Simulation summary

DFT-HSE06 predicts that rhombohedral Ca2Rh3Ni (space group R-3m) (uniaxial [1-100] strain of -1%) has an average volume per atom of 16.8 Å³ per atom.
HSEsol gives cubic Sr2TlTaO6 (space group Fm-3m) a computed band-gap energy of 4.65 eV.
DFT-r2SCAN gives tetragonal Cs2PdH4 (space group P42/mnm) (uniaxial [001] strain of +2.4%) an ε(0) of 5.8.
rSCAN predicts that orthorhombic HgZn2SeTe2 (space group Imm2) has a hole eff. mass (directional harmonic avg.) of 0.152 m_e.
DFT-HSE06 predicts that cubic CdHe2SnF6 (space group Fm-3m) has a wavenumber of the lowest-lying optical phonon at the Brillouin zone centre (negative if imaginary) of 33.45 cm⁻¹.
SCAN+rVV10 predicts that hexagonal Sr2Ag6AlGa3 (space group P-6m2) has an alloy formation enthalpy from the P6/mmm parent compounds SrAg3Ga2 and SrAg3Al2 of -0.872 meV/atom.
DFT (LDA) predicts that trigonal YAgSe2 (space group P-3m1) has a me* of 0.39 m_e.
DFT-HSE06 predicts that trigonal BaSrCd2Zn2 (space group P-3m1) has a shear modulus (VRH average) of 13.21 GPa, a Hill Young's modulus EH of 34.45 GPa, a c11 of 58.24 GPa, a c12 of 25.15 GPa, a c13 of 17.04 GPa and a c33 of 37.34 GPa.
DFT-r2SCAN predicts that monoclinic Ba2CN2Cl2 (space group C2/m) has an average nearest-neighbor distance at the 3-coordinate Ba site of 2.790 Å.
rev-vdW-DF2 predicts that 1T-PdTe2 (uniaxial [11-20] strain of -2%) has a DOS near EF (about ±0.2 eV) of 0.518 states/eV per atom, an average Fermi velocity of 6.305 10⁵ m/s, a strain energy per atom of 2.397 meV/atom and an applied uniaxial stress (σ > 0 for tension) of -1.468 GPa.
vdW-DF-cx predicts that rhombohedral MoHf2S6 (space group R-3) has a DOS near EF (about ±0.2 eV) of 0.539 states/eV per atom, a degree of spin polarisation around EF of 28.89 % and a max. atomic spin moment ms of 0.906 μB.
DFT-HSE06 predicts that cinnabar-type HgTe has a computed band-gap energy of 1.36 eV. As measured, HgTe (phase not stated) has a band gap of 0.0 eV (zero-gap material).
DFT-PBEsol predicts that monoclinic Li2In2STe3 (space group C2) has a speed of sound (shear waves, polycrystal) of 1.616 km s⁻¹ and a ΘD (elastic) of 174.2 K.
r²SCAN+rVV10 gives cubic AuNi3 (space group Pm-3m) a DOS near EF (about ±0.2 eV) of 1.375 states/eV per atom, an average Fermi velocity of 2.581 10⁵ m/s, a degree of spin polarisation around EF of -78.86 % and a max. atomic spin moment ms of 0.702 μB.
PBEsol+D3(BJ) predicts that LaLuAg2Cu2Zn6 (space group Imm2) has a computed band-gap energy of 0.00 eV.
optB88-vdW predicts that NbRuSi (space group I4mm) has a formation energy of -0.44 eV/atom.
DFT-HSE06 gives tetragonal PdIrGeSi (space group P4mm) a wavenumber of the lowest-lying optical phonon at the Brillouin zone centre (negative if imaginary) of -54.05 cm⁻¹.
DFT-HSE06 gives tetragonal KMg4Sb3 (space group P4/mmm) a computed band-gap energy of 1.25 eV.
DFT-PBEsol gives tetragonal Hf4PtPd (space group P4/mmm) (uniaxial [001] strain of -2.4%) a wavenumber of the lowest-lying optical phonon at the Brillouin zone centre (negative if imaginary) of 61.97 cm⁻¹.
SevenNet-0 (machine-learned potential) predicts that ScRhIr2 (space group P4/mmm) (remark: without LO-TO splitting) has a highest Γ-point phonon frequency of 205 cm⁻¹.
DFT-PBEsol gives white tin (Sn) (uniaxial [110] strain of +3%) a DOS near EF (about ±0.2 eV) of 0.482 states/eV per atom, an average Fermi velocity of 12.81 10⁵ m/s, an unscreened plasma energy averaged over polarisation directions of 9.128 eV, a ⟨ρλ⟩ (orientational average) of 8.302 10⁻¹⁶ Ω m², a strain energy per atom of 3.390 meV/atom and an applied uniaxial stress (σ > 0 for tension) of 1.518 GPa.
HSEsol gives tetragonal YScAg2 (space group P4/mmm) a computed band-gap energy of 0.00 eV.
DFT-PBEsol predicts that trigonal Si7Ge9 (space group P3m1) (uniaxial [0001] strain of +1.6%) has a wavenumber of the lowest-lying optical phonon at the Brillouin zone centre (negative if imaginary) of 36.86 cm⁻¹.
DFT-r2SCAN predicts that hexagonal CdTe (space group P63/mmc) has an average volume per atom of 28.5 Å³ per atom. Measurements on CdTe (F-43m) find a volume of 34.01 Å³/atom (diffraction).
vdW-DF3-opt2 gives orthorhombic Ba2Sr2AsBiO (space group Imm2) a me* of 0.21 m_e.
OFR2 gives orthorhombic ZrS (space group Cmcm) a DOS near EF (about ±0.4 eV) of 0.393 states/eV per atom.
MACE-MPA-0 (machine-learned potential) predicts that hcp Cd (uniaxially strained by -2.25% along [11-20], zero transverse strain) has a strain energy per atom of 2.991 meV/atom and an applied uniaxial stress (σ > 0 for tension) of -1.964 GPa.
HSE03 predicts that RhIn2 (space group I4/mcm) has an average volume per atom of 20.2 Å³ per atom.
revTPSS gives cubic SrPbFeNbO6 (space group F-43m) (remark: not the ground state) an average volume per atom of 12.9 Å³ per atom.
optB86b-vdW predicts that cubic Ra2LaRuO6 (space group Fm-3m) (remark: not the ground state; doubtful: the gap is so narrow that the bands may be crossed or inverted) has a computed band-gap energy of 0.06 eV.
DFT-HSE06 predicts that orthorhombic BaMoO4 (space group Cmcm) (using the SrMoO4 cell parameters) has a computed minimum direct energy gap of 5.331 eV. Measurements on unstrained BaMoO4 (scheelite, I41/a) find an optical gap of 4.5 eV (powder, ball-milled 5 h at 500 rpm, crystallite size 24 nm, UV-Vis absorption).
PET-OMat-S (machine-learned potential) gives monoclinic Ga3AlSeS5 (space group Cm) a shear modulus (VRH average) of 20.66 GPa, a Hill Young's modulus EH of 49.62 GPa, a highest zone-center phonon frequency of the computed cell of 491.0 cm⁻¹, a νH of 0.201, a polycrystalline longitudinal sound velocity of 4.031 km s⁻¹ and a speed of sound (shear waves, polycrystal) of 2.466 km s⁻¹.